DFT-LDA predicts that orthorhombic GaSb₂Sm (C222₁) (compare: mixture) (remark: 4f levels left out) has a V_0 (LDA) of 24.57 Å^3/atom and an energy of formation ΔE_f (DFT-LDA) of -0.685 eV/atom. Measurements on it find a volume of 25.77 Å³/atom (295 K, diffraction).
DFT-LDA gives Li2BiFe3O8 (P4332) (compare: mixture) a V_0 (LDA) of 9.98 Å^3/atom, an energy of formation ΔE_f (DFT-LDA) of -1.668 eV/atom and a largest magnetic moment on any atom from DFT-LDA of 1.11 Bohr magnetons.
DFT-LDA gives tetragonal BaBeH₄O₄ (I4cm) (compare: mixture) a V_0 (LDA) of 9.23 Å^3/atom and an energy of formation ΔE_f (DFT-LDA) of -2.023 eV/atom.
DFT-LDA predicts that HgHfO3 (R-3c) (compare: mixture) has a V_0 (LDA) of 12.57 Å^3/atom and an energy of formation ΔE_f (DFT-LDA) of -2.438 eV/atom.
DFT-LDA gives B2 BeNi (compare: elements) a V_0 (LDA) of 8.33 Å^3/atom and an energy of formation ΔE_f (DFT-LDA) of -0.510 eV/atom.
DFT-LDA gives tetragonal H₆MgRh₂ (I4/mmm) (compare: mixture) a V_0 (LDA) of 8.17 Å^3/atom and an energy of formation ΔE_f (DFT-LDA) of -0.237 eV/atom.
DFT-LDA gives orthorhombic AlAuLa (Imm2) (compare: elements) a V_0 (LDA) of 22.12 Å^3/atom and an energy of formation ΔE_f (DFT-LDA) of -0.762 eV/atom.
DFT-LDA gives rhombohedral F₆NaSb (R-3) (compare: elements) a V_0 (LDA) of 13.58 Å^3/atom and an energy of formation ΔE_f (DFT-LDA) of -2.673 eV/atom. Measurements on F6NaSb (Fm-3m) find a volume of 17.13 Å³/atom (diffraction) and a formation enthalpy of -2060 kJ/mol (298 K).